crystal  symmetry  case  experiment  method  remark  result
Hf$_2$N$_3$Sc  P$\bar{3}$m1  (10$\bar{1}$0) facet, 11.0-Å-thick slab  -  r2SCAN+SOC  -  work function 4.2 eV
cubic perovskite BaNbO$_3$  -  point defect Zr$_\text{Nb}$, sublattice concentration 1/8  -  mBEEF  -  density of states within about 0.4 eV of the Fermi level 0.274 states/eV per atom
AlLiMoOs  F$\bar{4}$3m  point defect Al$_\text{Li}^{×}$, 32-atom host supercell, chemical potentials taken from the elemental phases  -  revTPSS  doubtful: it includes the strain energy of another functional's geometry  formation energy -0.1 eV
LuScGe2  Pm  -  -  r2SCAN  -  density of states within about 0.4 eV of the Fermi level 0.442 states/eV per atom; shear modulus (Hill average) 61.97 GPa; Young's modulus (Hill average) 152.4 GPa; energy of mixing from ScGe and LuGe in the Cmcm structure 8.250 meV/atom; Poisson's ratio (Hill average) 0.230; longitudinal speed of sound in a polycrystal 4.832 km/s
Ag$_2$Se  Pnma  (0 1 0) facet, 4.8-Å-thick slab  -  r2SCAN  -  electron affinity 3.6 eV
Al$_3$Ge$_2$ScSe$_2$  I4/mmm  -  -  r2SCAN  -  transverse speed of sound in a polycrystal 2.864 km/s; elastic Debye temperature 352.0 K
Si-I  -  (3 1 1) facet, slab thickness 9.8 Å, H-passivated  bulk Si (diamond cubic, Fd-3m): band gap 1.12 eV (300 K, absorptance spectroscopy with Tauc analysis)  N12  -  calculated band gap 1.4 eV
Ni$_4$Sn$_2$YZn  R$\bar{3}$m  (11$\bar{2}$0) facet, 10.5-Å-thick slab  -  LDA  doubtful: it includes the strain energy of another functional's geometry  surface energy 1.8 J/m²
Ta8Sn  I4/mmm  (100) surface, 4.9 Å film  -  HSE06  doubtful  work function 3.6 eV
ilmenite-type GeO$_3$Zn  -  point defect Cu$_\text{Zn}$, sublattice concentration 1/8  -  r2SCAN  -  lattice constant a 4.973 Å; lattice constant c 13.86 Å; mean distance from the doped site to its 3 nearest neighbours 2.018 Å; change in volume per atom -0.116 %
NbSnTa  I4mm  -  -  r2SCAN+SOC  -  density of states within about 0.4 eV of the Fermi level 0.453 states/eV per atom
InZr$_3$  I4/mmm  point defect V$_\text{Zr}^{×}$ (site 1 of 2), Zr-rich case, periodic cell with 36 atoms  -  HSE06  doubtful: it includes the strain energy of another functional's geometry  formation energy 2.6 eV
Al$_5$Co$_6$Ta  Cmmm  (0 1 0) facet, 18.3-Å-thick slab  -  BEEF-vdW  -  net magnetic moment 0.1 μB per atom
AsIn$_2$P  Pmc2$_1$  (0 1 0) facet, 21.9-Å-thick slab  -  HSE06  -  electron affinity 4.1 eV
NiPd$_2$Pt$_3$Si$_4$  Amm2  -  -  PET-OMat-S (machine-learned potential)  -  formation energy -0.5 eV per atom
AsGa$_2$P  Pm  point defect Se$_\text{P}$ (site 2 of 4), x_Se = 25%  -  r2SCAN  -  lattice constant a 6.865 Å; lattice constant b 3.990 Å; lattice constant c 13.16 Å; mean distance from the doped site to its 4 nearest neighbours 2.545 Å; change in volume per atom 3.467 %
As$_3$La$_2$Pd$_4$Te  P$\bar{4}$m2  -  -  r2SCAN+SOC  -  density of states within about 0.4 eV of the Fermi level 0.453 states/eV per atom
CdInPSe  R3m  -  -  PBEsol  -  bulk modulus 59 GPa
GeSi  Pmm2  point defect V$_\text{Si}^{×}$ (site 1 of 5), Ge-rich case, periodic cell with 64 atoms  -  PET-OMAD-S (machine-learned potential)  doubtful: a label or description may not fit the structure that was computed  formation energy 2.4 eV
CaGePt$_2$Si  P4/nmm  point defect Pt$_\text{i}^{×}$, 30-atom host supercell, chemical potentials taken from the elemental phases  -  PBEsol  -  formation energy 1.0 eV
SnGe5Se5Te  P3m1  neutral Te vacancy, 48-atom cell, from the pure elements  -  PBEsol  -  formation energy 2.2 eV
In$_5$Pt  P2$_1$/m  (1 0 0) facet, 12.5-Å-thick slab  -  BEEF-vdW  -  calculated band gap 0.0 eV
Cu$_2$LaY  Fm$\bar{3}$m  -  -  PBEsol  -  calculated band gap 0.0 eV
SrAu2ZnSn  I-4m2  (100) surface, 4.4 Å film  -  LDA  doubtful: it includes the strain energy of another functional's geometry  surface energy 1.1 J/m²